DFT results

| Crystal | Space group | Case | measured | Method | Remark | Result |
|---|---|---|---|---|---|---|
| Ti3Cu2 | I4/mmm | (101) surface, 12.0 Å film | - | HSEsol | - | density of states N(E) averaged over approximately E_F ± 0.2 eV 0.649 states/eV per atom |
| V2Mo2Al3 | R-3m, no. 166 | tantalum at the molybdenum position (Ta_Mo), 1 in 8 | - | mBEEF | doubtful: it includes the strain energy of another functional's geometry | substitution energy E_sub 0.47 eV |
| Hf2Zr3C5 | C2/m, no. 12 | - | - | SG4 | - | density of states N(E) averaged over approximately E_F ± 0.2 eV 0.153 states/eV per atom |
| Na5AuBr2Cl2 | C2/m | - | - | PET-MAD-S 1.6 (machine-learned potential) | - | speed of sound (shear waves, polycrystal) 1.902 km/s; Debye temperature from elastic wave velocities 216.6 K |
| Ca4Fe4P4C3N | I4mm, no. 107 | - | - | PET-OMat-S (machine-learned potential) | - | compression modulus 111 GPa |
| Ba2ScO4 | I4/mmm | (100) surface, 4.1 Å film | - | r2SCAN | - | specific surface energy 0.76 J/m² |
| HfAg(001) | P4/nmm, no. 129 | 13.1 Å film | - | PET-OMat-S (machine-learned potential) | - | specific surface energy 2.40 J/m² |
| CaCu5-type LaNi5 | P6/mmm | Zn substituting for Ni (6-fold site), 3.33% Zn | - | PBEsol | - | spin polarisation in the vicinity of the Fermi level -20.66 %; net spin magnetization integrated over the cell 6.025 μ_B; maximum spin magnetic moment on a single atom 0.265 μ_B |
| CaLa2Zn | Immm, no. 71 | - | - | r2SCAN | - | enthalpy of formation -0.11 eV/atom |
| Sr2TeBr2 | P-3m1 | (11-20) surface, 4.7 Å film | - | WC | - | calculated electronic band gap 3.23 eV |
| CoPd3Ni4(100) | I4/mmm, no. 139 | 5.5 Å film | - | PBEsol | - | density of states N(E) averaged over approximately E_F ± 0.2 eV 1.439 states/eV per atom; spin polarisation in the vicinity of the Fermi level -74.20 %; maximum spin magnetic moment on a single atom 2.031 μ_B |
| Sc4ZrCu | P4/mmm, no. 123 | zinc at the copper position (Zn_Cu), 1 in 4 | - | vdW-DF3-opt1 | - | density of states N(E) averaged over approximately E_F ± 0.4 eV 1.340 states/eV per atom |
| Co2PdNi(11-20) | P-6m2, no. 187 | 7.7 Å film | - | r2SCAN | - | calculated electronic band gap 0.00 eV |
| Hf4S2Se5Te | P3m1, no. 156 | neutral sulfur-site vacancy (V_S) (site 1 of 2), 48-atom cell | - | r²SCAN+D3(BJ) | - | density of states N(E) averaged over approximately E_F ± 0.4 eV 0.223 states/eV per atom |
| Ba3In2Bi3Sb | Cm, no. 8 | - | - | MACE-MPA-0 (machine-learned potential) | - | speed of sound (shear waves, polycrystal) 1.273 km/s; Debye temperature from elastic wave velocities 125.2 K |
| La4IrRh3Au2 | Cm | - | - | MACE-MPA-0 (machine-learned potential) | - | speed of sound (shear waves, polycrystal) 1.511 km/s; Debye temperature from elastic wave velocities 176.9 K |
| Sr2MgAu3Ga4 | P-4m2, no. 115 | neutral magnesium self-interstitial (Mg_i), 30-atom cell, from the pure elements | - | r2SCAN | doubtful: it includes the strain energy of another functional's geometry | formation energy E_f 2.05 eV |
| SnSi5C6 | P-4m2, no. 115 | bismuth at the tin position (Bi_Sn), 1 in 4 | - | TASK | - | calculated largest spacing between adjacent energy levels near the Fermi level 1.675 eV; calculated ε(lowest unoccupied) − ε(highest occupied) 0.000 eV |
| USn3 | P4/mmm, no. 123 | neutral tin-site vacancy (V_Sn) (site 2 of 2), 32-atom cell | - | r2SCAN | - | density of states N(E) averaged over approximately E_F ± 0.4 eV 0.698 states/eV per atom; spin polarisation in the vicinity of the Fermi level -0.44 %; net spin magnetization integrated over the cell 0.702 μ_B; maximum spin magnetic moment on a single atom 2.453 μ_B |
| Ir2RhPt | P4/mmm, no. 123 | neutral platinum on the iridium site (Pt_Ir), 32-atom cell, from the pure elements | - | BEEF-vdW | doubtful: it includes the strain energy of another functional's geometry | formation energy E_f -0.03 eV |
| CdAlSbSe | R3m | (11-20) surface, 6.5 Å film | - | r2SCAN | - | CBM depth below vacuum 4.20 eV |
| ZrTa2(10-10) | P6_3/mmc, no. 194 | 14.4 Å film | - | PBEsol | - | density of states N(E) averaged over approximately E_F ± 0.2 eV 1.348 states/eV per atom |
| HfSiO4 | I41/amd | - | volume = 10.73 Å³/atom (diffraction) | LDA | - | average volume per atom 10.5 Å³/atom |
| Cs2CuMnCl6(100) | I4/mmm, no. 139 | 3.6 Å film | - | r²SCAN+rVV10 | doubtful: it includes the strain energy of another functional's geometry | specific surface energy 0.29 J/m² |